r2SCAN meta-GGA predicts that a neutral missing arsenic atom (v_As) (next to 4 Ga) in Ga5In3As8 (Fmm2) (calculated in a cell of 32 atoms) has a theoretical width of the largest electronic gap close to E_F of 0.584 eV and a theoretical energy separation between the highest filled and lowest empty states of 0.000 eV.
GGA-PBEsol predicts that a chlorine-for-oxygen substitution (Cl_O) (site 3 of 6) in Pt2CuCa7O12 (C2) (1-in-24 replacement) has a theoretical width of the largest electronic gap close to E_F of 1.067 eV and a theoretical energy separation between the highest filled and lowest empty states of 0.108 eV.
DD-r2SCANH predicts that Zr2N2Se (P63/mmc) has a theoretical width of the largest electronic gap close to E_F of 1.232 eV and a theoretical energy separation between the highest filled and lowest empty states of 1.232 eV.
N12 gives a germanium-for-indium substitution (Ge_In) in wolframite TaInO4 (1-in-4 replacement) a theoretical width of the largest electronic gap close to E_F of 2.496 eV and a theoretical energy separation between the highest filled and lowest empty states of 0.000 eV.
optB88-vdW+U gives wolframite-type MoMgO4 a theoretical width of the largest electronic gap close to E_F of 2.971 eV and a theoretical energy separation between the highest filled and lowest empty states of 2.971 eV. When MoMgO4 (C2/m) is measured, the optical gap is 4.97 eV (the energy at which the edge's Urbach tails converge, from 100 to 500 K, by optical absorption, on a single crystal).
revPBE0 gives Cu3KSe2 (C2/m) a theoretical width of the largest electronic gap close to E_F of 1.786 eV and a theoretical energy separation between the highest filled and lowest empty states of 1.786 eV.
B1WC predicts that a bismuth-for-arsenic substitution (Bi_As) (site 1 of 3) in Ga5PAs3Sb (R3m) (1-in-12 replacement) has a theoretical width of the largest electronic gap close to E_F of 0.415 eV and a theoretical energy separation between the highest filled and lowest empty states of 0.415 eV.
HSE06 hybrid DFT gives Sb substituting for Te in BeZn3Te4 (I-42m) (1 in 16) a theoretical width of the largest electronic gap close to E_F of 2.303 eV and a theoretical energy separation between the highest filled and lowest empty states of 0.000 eV.
HSE06 hybrid DFT gives CsH2N (P1) a theoretical width of the largest electronic gap close to E_F of 3.133 eV and a theoretical energy separation between the highest filled and lowest empty states of 3.133 eV.
HSE06 hybrid DFT predicts that a phosphorus-for-selenium substitution (P_Se) in Zn2CdMgSe4 (I-42m) (1-in-16 replacement) has a theoretical width of the largest electronic gap close to E_F of 2.078 eV and a theoretical energy separation between the highest filled and lowest empty states of 0.000 eV.
DD-r2SCANH gives Lu substituting for Ti in TiO2-II (Pbcn) (1 in 16) a theoretical width of the largest electronic gap close to E_F of 3.875 eV and a theoretical energy separation between the highest filled and lowest empty states of 0.000 eV. Measurements on TiO2 (Pbcn) find a band gap of 3.18 eV (powder, nanostructure, valence-loss EELS and UV-VIS diffuse reflectance).
HSE06 hybrid DFT predicts that an arsenic-for-tellurium substitution (As_Te) (next to 2 Cd and 2 Zn) in Zn3CdSe2Te2 (Amm2) (1-in-8 replacement) has a theoretical width of the largest electronic gap close to E_F of 1.161 eV and a theoretical energy separation between the highest filled and lowest empty states of 0.000 eV.